First-principles data

compound & symmetry & system & functional & remark & result & experimental value \\
\hline
MoSTe & No. 8 & - & rVV10 & - & cell parameter a 13.94 Å; unit-cell edge length b 3.406 Å; unit-cell edge length c 10.13 Å & - \\
ordered AlSb$_{0.5}$As$_{0.5}$ & No. 26 & - & DFT (PBE) & - & conduction-band effective mass 0.13 m0 & - \\
SrGeMoO$_{6}$ & No. 149 & - & HSE06@PBE & - & calculated band gap 3.7 eV & - \\
SnO$_{2}$ (0001) surface & No. 152 & film thickness 10.6 Å & HSE06@PBE & - & calculated minimum direct energy gap 3.310 eV & SnO2 (P42/mnm): band gap = 3.5 eV (n-type electrode) \\
TiMoS$_{4}$ & No. 187 & neutral antisite Ti on the Mo sublattice, cell size N$_{atoms}$ = 24 & r2SCAN+D3(BJ) & - & N(E) within ~0.4 eV of E$_{F}$ 0.361 states/eV per atom & - \\
ZrO2 & P42/nmc & (100) surface, 3.6 Å film & DFT (r2SCAN) & - & calculated minimum direct energy gap 4.143 eV & ZrO2 (tetragonal, P42/nmc): smallest direct gap = 5.87 eV (film, nanostructure, 5 nm layers in Al2O3 nanolaminate, Al2O3 absorption subtracted, optical transmission and reflection) \\
ordered AlP$_{0.5}$As$_{0.5}$ (11$\bar{2}$0) surface & No. 156 & film thickness 7.9 Å & hybrid DFT (HSE06) & - & IP 6.1 eV & - \\
Ta2CN & P3m1 & (11-20) surface, 8.1 Å film & DFT-LDA & - & N(E) within ~0.2 eV of E$_{F}$ 0.481 states/eV per atom & - \\
alpha-cristobalite SiO2 & P41212 & (001) surface, 5.3 Å film & HSE06@PBE & - & electron affinity χ 4.3 eV & SiO2 (phase not stated): electron affinity = 0.9 eV \\
ScSbSeTe$_{2}$ & No. 160 & 2D sheet, 1L nanosheet & r2SCAN+rVV10 & doubtful & electron affinity χ 3.3 eV & - \\
TiNbGe4 & F222 & (110) surface, 4.4 Å film & DFT (PBE) & - & average nearest-neighbor distance ⟨d$_{NN}$⟩ 2.633 Å; film thickness (nucleus to nucleus) 3.049 Å; shortest interatomic distance d$_{min}$ 2.582 Å & - \\
RuCuAl$_{4}$ (11$\bar{2}$0) surface & No. 166 & film thickness 8.2 Å & revPBE & doubtful: it includes the strain energy of another functional's geometry & surface energy σ 1.3 J m-2 & - \\
Mo$_{2}$WSeS$_{5}$ & - & 2D sheet & DFT (PBE) & - & calculated band gap 1.7 eV & - \\
CuPt (1 1 0) surface & No. 123 & film thickness 5.9 Å & DFT (PBEsol) & - & calculated band gap 0.0 eV & - \\
CsCl-type IrAl (1 1 0) surface & - & film thickness 19.0 Å & DFT (PBE) & - & work function φ 4.9 eV & - \\
AgInBi (0 1 0) surface & No. 44 & film thickness 8.4 Å & DFT (PBEsol) & - & work function φ 4.0 eV & - \\
CuPt-ordered InAs$_{0.5}$Sb$_{0.5}$ & - & Ga at the In position (next to 3 As and 1 Sb), 1/14 substitution & DFT (PBEsol) & - & cell parameter a 4.441 Å; unit-cell edge length c 21.81 Å; average distance from the dopant site to its 4 nearest neighbors 2.579 Å; atomic volume change ΔΩ/Ω$_{0}$ -1.195 % & - \\
ordered Ta$_{0.5}$Nb$_{0.5}$As$_{0.5}$P$_{0.5}$ (0 1 0) surface & No. 7 & film thickness 9.6 Å & DFT (r2SCAN) & - & surface energy σ 2.0 J m-2 & - \\
TlAlPAs & No. 156 & - & MACE-MPA-0 (machine-learned potential) & - & volume per atom 26 Å^3/atom & - \\
In$_{4}$AlGaP$_{2}$As$_{4}$ & No. 1 & - & SevenNet-l3i5 (machine-learned potential) & - & VRH shear modulus G 29.68 GPa; aggregate Young's modulus Y (VRH) 75.67 GPa; highest Γ-point phonon frequency of the simulation cell 404.8 cm⁻¹; energy of mixing ΔE$_{mix}$ (reference states: In$_{2}$GaPAs$_{2}$ and In$_{2}$AlPAs$_{2}$, both in space group Cm) -0.622 meV atom⁻¹ & - \\
hexagonal FeTe (11$\bar{2}$0) surface & No. 194 & film thickness 8.0 Å & DFT (PBEsol) & - & N(E) within ~0.4 eV of E$_{F}$ 1.214 states/eV per atom; spin polarisation near the Fermi level -45.05 %; largest atomic spin magnetic moment 2.089 Bohr magnetons & - \\
GeSb (0 0 1) surface & No. 225 & film thickness 8.6 Å & DFT-LDA & - & work function φ 4.6 eV & - \\
ordered In$_{0.5}$Al$_{0.5}$S$_{0.5}$Te$_{0.5}$ & No. 5 & - & PET-OMAD-S (machine-learned potential) & - & highest Γ-point phonon frequency of the simulation cell 402.9 cm⁻¹ & - \\
SbGaSe$_{2}$Te & No. 8 & - & PBE+D3(BJ) & - & N(E) within ~0.2 eV of E$_{F}$ 0.180 states/eV per atom & - \\
SnSSe & No. 10 & Te at the Se position, 1/8 substitution & PBE+D3 & doubtful: it includes the strain energy of another functional's geometry & substitution energy E$_{sub}$ 0.6 eV & - \\
Ti$_{2}$N$_{2}$FBr & No. 25 & 2D sheet, 2-layer & PBE+D3(BJ) & doubtful & electron affinity χ 6.4 eV & - \\
alpha-LiAlO$_{2}$ (11$\bar{2}$0) surface & - & film thickness 7.1 Å & DFT (PBE) & - & electron affinity χ 2.4 eV & - \\
theta-TaN & P-6m2 & (11-20) surface, 8.9 Å film & DFT (PBE) & - & average nearest-neighbor distance ⟨d$_{NN}$⟩ 2.161 Å; film thickness (nucleus to nucleus) 7.197 Å; shortest interatomic distance d$_{min}$ 2.065 Å & - \\
GaAl$_{5}$P$_{6}$ & No. 12 & - & DFT (r2SCAN) & - & N(E) within ~0.4 eV of E$_{F}$ 0.175 states/eV per atom & - \\
MgSiAsP & I212121 & - & DFT (PBEsol) & - & orientationally averaged effective hole mass (harmonic average) 0.278 m0; VRH shear modulus G 29.33 GPa; aggregate Young's modulus Y (VRH) 76.97 GPa; highest Γ-point phonon frequency of the simulation cell 464.3 cm⁻¹; energy of mixing ΔE$_{mix}$ (reference states: MgSiP$_{2}$ and MgSiAs$_{2}$, both in space group I$\bar{4}$2d) 4.478 meV atom⁻¹; Poisson's ratio from the Hill-averaged bulk and shear moduli 0.312 & - \\
Bi$_{3}$SbSe$_{3}$Te$_{3}$ & - & 2D sheet & DFT (PBEsol) & doubtful & electron affinity χ 4.9 eV & - \\
C & R-3m & sheet, 1 layer & DFT (r2SCAN) & - & work function φ 4.3 eV & C (P63/mmc): work function = 4.8 eV (film, 7 layers, Kelvin probe force microscopy in ultra-high vacuum) \\